Simulation summary

[PET-MAD-S 1.6 (machine-learned potential)] rhombohedral Ba₄N₂HCl (space group R-3m) (remark: without LO-TO splitting): maximum zone-center phonon frequency (no LO-TO splitting) = 732 cm^-1
[DFT (r2SCAN)] tetragonal lithium oxide Li₂O (space group P4₂/mnm), -2.4% biaxial strain parallel to (110): lattice parameter a = 4.240 Å, lattice parameter c = 2.987 Å, calculated density = 1.849 g/cm3, mean nearest-neighbor separation = 1.857 Å, shortest center-to-vertex distance in the O coordination polyhedron = 1.839 Å, maximum distance from O to its first-shell neighbors = 1.898 Å [expt.: unstrained Li2O (Fm-3m): density = 2013 kg/m³, or 2.013 g/cm³ (298 K)]
[DFT (r2SCAN)] orthorhombic rubidium calcium chloride RbCa₂Cl₅ (space group Immm), at 1.5 GPa: static relative permittivity = 7.0
[AM05] tetragonal Y₄TiAl₅ intermetallic (space group P4/mmm): net magnetic moment μ = 0.07 μ_B/atom
[SevenNet-l3i5+D3(BJ) (machine-learned potential)] HgGaAlS3Se (space group P1): formation enthalpy = -0.73 eV atom⁻¹
[DFT (LDA)] cubic CuIrGa₂ intermetallic (space group Fm-3m) (remark: without LO-TO splitting): maximum zone-center phonon frequency (no LO-TO splitting) = 193 cm^-1
[PBEsol+DMFT] orthorhombic molybdenum cobalt boride MoCo₂B₄ (space group Immm): largest paramagnetic-state d-shell local moment at long times = 0.111 Bohr magnetons, largest instantaneous d-shell moment m_inst = 1.705 Bohr magnetons, ratio of the quasiparticle effective mass to the band mass = 1.245
[DFT (r2SCAN)] trigonal silver lead iridium hydride AgPbIrH₆ (space group P3m1): formation enthalpy = 0.06 eV atom⁻¹
[rVV10] monoclinic Po₃TeCl₄ (space group Cm): polycrystalline shear modulus in the Voigt-Reuss-Hill approximation = 10.98 GPa, Young's modulus (Voigt–Reuss–Hill average) = 27.62 GPa, highest Gamma-point phonon wavenumber of the calculated cell = 226.1 cm^-1, mixing enthalpy with respect to C2/m PoCl and C2/m TeCl = -1.230 meV/atom, Poisson's ratio (Voigt–Reuss–Hill average) = 0.257
[DFT (LDA)] hexagonal CdZrAg intermetallic (space group P6₃/mmc): formation enthalpy = -0.19 eV atom⁻¹
[DFT (r2SCAN)] rhombohedral AgBiSTe (space group R3m) (remark: without LO-TO splitting): maximum zone-center phonon frequency (no LO-TO splitting) = 183 cm^-1
[GAM] trigonal Cd₅HgSe₄Te₂ (space group P3m1), +4.5% axial strain in the [11-20] direction: min. optical phonon freq. at Γ (imag. as negative) = 16.37 cm^-1
[MACE-MPA-0+D3(BJ) (machine-learned potential)] orthorhombic InAl₂B₂N₅ (space group Imm2), +3% axial strain in the [001] direction: cell volume per atom = 9.2 Å3/atom
[MS-PBEl] tetragonal La₂Ru₂GeSi (space group P4mm), at 8 GPa: density of states within about 0.2 eV of the Fermi energy = 0.738 states/eV per atom
[DFT-PBEsol] trigonal V₂Os intermetallic (space group P-3m1): density of states within about 0.2 eV of the Fermi energy = 0.575 states/eV per atom, polycrystalline shear modulus in the Voigt-Reuss-Hill approximation = 133.8 GPa, Young's modulus (Voigt–Reuss–Hill average) = 347.1 GPa, C11 = 454.4 GPa, C12 = 193.9 GPa, C13 = 203.8 GPa
[hybrid DFT (HSE06)] zinc-blende ZnO, +1.2% axial strain in the [001] direction (remark: without LO-TO splitting): maximum zone-center phonon frequency (no LO-TO splitting) = 392 cm^-1 [expt.: unstrained ZnO (P63mc): highest zone-centre phonon = 551.7 cm⁻¹ (single crystal, 10 K, inelastic neutron scattering)]
[PBEsol+DMFT] tetragonal TiRuAl₂ intermetallic (space group I-4m2): largest paramagnetic-state d-shell local moment at long times = 0.051 Bohr magnetons, largest instantaneous d-shell moment m_inst = 1.615 Bohr magnetons
[evGW0@r2SCAN] cubic HfRhBi intermetallic (space group F-43m): calculated band-gap energy = 0.53 eV
[AM05] B1 ZrN: density of states within about 0.2 eV of the Fermi energy = 0.324 states/eV per atom, Fermi-surface average of v_F = 10.41 10⁵ m/s
[rVV10] trigonal cadmium aluminum selenide Cd₂Al₂Se₅ (space group P-3m1), in the unit cell of Mg₂Al₂Se₅: min. optical phonon freq. at Γ (imag. as negative) = 29.88 cm^-1
[hybrid DFT (HSE06)] rhombohedral ordered In₀.₅Al₀.₅N (space group R3m): min. optical phonon freq. at Γ (imag. as negative) = 67.85 cm^-1
[AK13] Ruddlesden–Popper Sr₃Ti₂O₇ (space group I4/mmm), -0.8% biaxial strain parallel to (001): direction-averaged optical dielectric constant = 4.875, n_∞ (orientational average) = 2.208, refractive index difference n_e − n_o = -0.059 [expt.: unstrained Sr3Ti2O7 (I4/mmm): electronic permittivity = 4.7 (powder, infrared reflectivity fit)]
[DFT-PBEsol] D019 WIr3 (space group P63/mmc): density of states within about 0.4 eV of the Fermi energy = 0.550 states/eV per atom
[DFT-PBEsol] ScAgAlSn (space group Pmmm), on the lattice of ScAgGaSn: calculated band-gap energy = 0.00 eV